## Cu2HgSnS4 (space group I-42m), Li substituting for Cu, 1 in 8
HISS results
theoretical largest gap near EF: 1.521 eV
theoretical energy gap between occupied and unoccupied states: 1.521 eV
measured: undoped Cu2HgSnS4 (I-42m): band gap 0.9 eV (powder, diffuse reflectance)

## orthorhombic strontium hafnium oxide (SrHfO3) (space group Cmcm), substitutional Er impurity at the Sr site (8-fold site), 1 in 8
r2SCAN results
remark: doubtful
theoretical largest gap near EF: 1.477 eV
measured: undoped SrHfO3 (cubic perovskite, Pm-3m): band gap 6.1 eV

## α-dimagnesium tricarbide, substitutional Sn impurity at the Mg site, 1 in 12
HSE06 results
theoretical largest gap near EF: 2.185 eV
theoretical energy gap between occupied and unoccupied states: 2.185 eV

## Cd8Se3Te5 (space group Cm)
HSE06 results
theoretical largest gap near EF: 1.352 eV
theoretical energy gap between occupied and unoccupied states: 1.352 eV

## orthorhombic KNa2P (space group Pmmn), neutral F at an interstitial site, 32-atom cell
HSE06 results
remark: doubtful: a hybrid seldom loses a moment, so this one has probably kept a false state from its start
theoretical largest gap near EF: 0.781 eV
theoretical energy gap between occupied and unoccupied states: 0.000 eV
total spin moment per cell: 0.000 μB
largest atomic spin magnetic moment: 0.092 μB

## SrYF5 (space group C2/c), Cd substituting for Y, 1 in 4
HSE06 results
theoretical largest gap near EF: 5.089 eV
theoretical energy gap between occupied and unoccupied states: 3.117 eV
total spin moment per cell: 1 μB
largest atomic spin magnetic moment: 0.480 μB

## Sr2Zn2As3 (space group C2/m)
r2SCAN results
theoretical largest gap near EF: 0.345 eV
theoretical energy gap between occupied and unoccupied states: 0.345 eV

## orthorhombic Mg4STe3 (space group Pmn21), substitutional Se impurity at the S site, 1 in 4
r²SCANh results
theoretical largest gap near EF: 3.557 eV
theoretical energy gap between occupied and unoccupied states: 3.557 eV

## tetragonal SnSi9 (space group I-4), neutral Si on the Sn site, 40-atom cell
M11 results
theoretical largest gap near EF: 5.457 eV
theoretical energy gap between occupied and unoccupied states: 5.457 eV

## monoclinic Y3Sc2InN6 (space group P2/m), substitutional C impurity at the N site (next to 2 Sc and 4 Y), 1 in 12
HSE06 results
theoretical largest gap near EF: 0.693 eV
theoretical energy gap between occupied and unoccupied states: 0.000 eV

## monoclinic In2GaSe3 (space group C2/m)
r²SCAN+D3(BJ)-ATM results
theoretical largest gap near EF: 1.330 eV
theoretical energy gap between occupied and unoccupied states: 1.330 eV

## orthorhombic GeSi15 (space group Pmm2), neutral interstitial Si, 32-atom cell
HSE06 results
theoretical largest gap near EF: 0.802 eV
theoretical energy gap between occupied and unoccupied states: 0.000 eV

## In2S3 (space group R-3c), Ag substituting for In, 1 in 16
evGW0@r²SCAN results
remark: doubtful
theoretical largest gap near EF: 0.758 eV
theoretical energy gap between occupied and unoccupied states: 0.758 eV
measured: undoped In2S3 (β, I41/amd): band gap 2.0 eV

## rhombohedral Al7P4As2Sb (space group R3m), neutral As on the Al site (site 7 of 7), 56-atom cell
B3LYP results
theoretical largest gap near EF: 0.896 eV
theoretical energy gap between occupied and unoccupied states: 0.896 eV

## orthorhombic Mg2PbSnSe4 (space group Pmm2), neutral Pb on the Sn site, 32-atom cell
HSE06 results
theoretical largest gap near EF: 1.261 eV
theoretical energy gap between occupied and unoccupied states: 1.261 eV

## orthorhombic SrAl2Se4 (space group Cccm)
M06-SX results
theoretical largest gap near EF: 4.219 eV
theoretical energy gap between occupied and unoccupied states: 4.219 eV

## K2CdSn (space group Cmcm)
HSE06 results
theoretical largest gap near EF: 0.286 eV
theoretical energy gap between occupied and unoccupied states: 0.286 eV

## orthorhombic Ag2CdSiS4 (space group Pmn21), substitutional Ga impurity at the Cd site, 1 in 4
DSH results
theoretical largest gap near EF: 1.263 eV
theoretical energy gap between occupied and unoccupied states: 0.726 eV
total spin moment per cell: 1 μB
largest atomic spin magnetic moment: 0.253 μB
measured: undoped Ag2CdSiS4 (Pmn21): band gap 2.56 eV (powder, diffuse reflectance)

## monoclinic In3AlAs4 (space group Pm), substitutional Ge impurity at the Al site (site 1 of 2), 1 in 4
HSE06 results
remark: doubtful
theoretical largest gap near EF: 0.311 eV

## orthorhombic magnesium carbodiimide (MgCN2) (space group Pnma)
r²SCAN+rVV10 results
theoretical largest gap near EF: 4.888 eV
theoretical energy gap between occupied and unoccupied states: 4.888 eV

## LaLuO3 (space group Pnma), Ti substituting for Lu, 1 in 8
DD-RSH-CAM results
remark: doubtful
theoretical largest gap near EF: 5.084 eV
measured: undoped LaLuO3 (perovskite, Pnma): optical gap 5.6 eV

## zinc blende beryllium selenide, substitutional Rh impurity at the Be site, 1 in 27
LDA results
remark: doubtful: the moment doesn't fit the electron count, so bands are partly filled on this k-mesh
theoretical largest gap near EF: 1.124 eV
theoretical energy gap between occupied and unoccupied states: 0.000 eV
measured: undoped BeSe (adamantine, F-43m): band gap 4.3 eV (300 K)

## Ca2SnO4 (space group Pbam), Sr substituting for Ca, 1 in 8
HSE06 results
theoretical largest gap near EF: 4.446 eV
theoretical energy gap between occupied and unoccupied states: 4.446 eV
measured: undoped Ca2SnO4 (Pbam): band gap 5.05 eV

## tetragonal palladium monosulfide (PdS) (space group P42/mmc), substitutional Se impurity at the S site, 12.5% Se
ωB97X results
theoretical largest gap near EF: 5.004 eV
theoretical energy gap between occupied and unoccupied states: 5.004 eV
measured: PdS (P42/m): band gap 1.6 eV (approximate, n-type)